{"formula": "FeCoNi", "sg": "P3m1", "case": "[0001]–[1-100] shear strain: +1.2%", "xc": "RPBE", "mean density of states in a window of roughly ±0.2 eV centred on EF [states/eV per atom]": 1.201, "mean Fermi velocity ⟨vF⟩ [10⁵ m/s]": 2.481, "spin polarisation near the Fermi level [%]": -72.74, "maximum local spin moment [μB]": 2.562}
{"formula": "Sr2HfSnO6", "sg": "Fm-3m", "xc": "GW (G0W0 from PBEsol)", "theoretical direct gap Eg,dir [eV]": 5.744}
{"formula": "In4PAsSb2", "sg": "R3m", "xc": "DFT (PBE)", "mean density of states in a window of roughly ±0.2 eV centred on EF [states/eV per atom]": 0.051}
{"formula": "Ti4Cr2Ge5", "sg": "Ibam", "xc": "DFT (PBE)", "formation enthalpy [eV per atom]": -0.48}
{"formula": "AlTiGeN", "sg": "P-6m2", "case": "at 1.5 gigapascals", "xc": "rev-vdW-DF2", "lattice parameter along the a axis [Å]": 3.067, "lattice parameter c [Å]": 15.60, "density ρ [g/cm^3]": 4.220, "average nearest-neighbor distance [Å]": 2.353}
{"formula": "Sc2NiFeO6", "sg": "R3", "xc": "DFT (PBE)", "formation enthalpy [eV per atom]": -2.22}
{"formula": "SnO2", "sg": "Fd-3m", "case": "fixed TiO2 cell", "measured": "unstrained SnO2 (P42/mnm): band gap = 3.6 eV (300 K, optical)", "xc": "WC", "theoretical direct gap Eg,dir [eV]": 3.446}
{"formula": "CsKH2", "sg": "R-3m", "xc": "DFT (PBEsol)", "formation enthalpy [eV per atom]": -0.19}